At the HSE level, Cs2HgSn (P-62m) shows a calculated band gap of 0.00 eV. At the r2SCANh level, ilmenite-type ZnSiO3 (R-3) shows a volume of 8.9 Å³/atom. In the lab, ZnSiO3 (C2/c) shows a volume of 11.05 Å³/atom (diffraction).